| crystal | symmetry | method | result | measured |
|---|---|---|---|---|
| CdHgGeSe4 | I-4, No. 82 | r2SCAN+rVV10 shifted to the HSE06 gap | calculated onset energy in excess of the band gap E_g 0.05 eV; photon energy at which the direct absorption coefficient reaches 10 μm⁻¹ 2.69 eV; coefficient of direct absorption for 589 nm light 4.8 per μm; ideal solar conversion efficiency of a 0.5 micron thick PV cell without phonon-assisted absorption 28.3 % | - |
| Re2TbSiC | Cmcm, No. 63 | DFT-r2SCAN | ρλ product along the least favorable axis 32.9 ×10⁻¹⁶ Ω m² | - |
| GdCrO4 | I4122 | r2SCAN+U | magnetic moment per atom 1.33 μ_B/atom | GdCrO4 (I41/amd): saturation moment per atom 1.312 μB (powder, 4 K, SQUID magnetometry at 9 T) |
| SnNi2Pr2 | Immm, No. 71 | DFT-r2SCAN | absorption cross section per unit volume of a small sphere in water from 400 to 700 nm 16 μm²/μm³; absorption cross section per unit volume of a small sphere in water from 700 to 1350 nm 4.9 μm²/μm³ | - |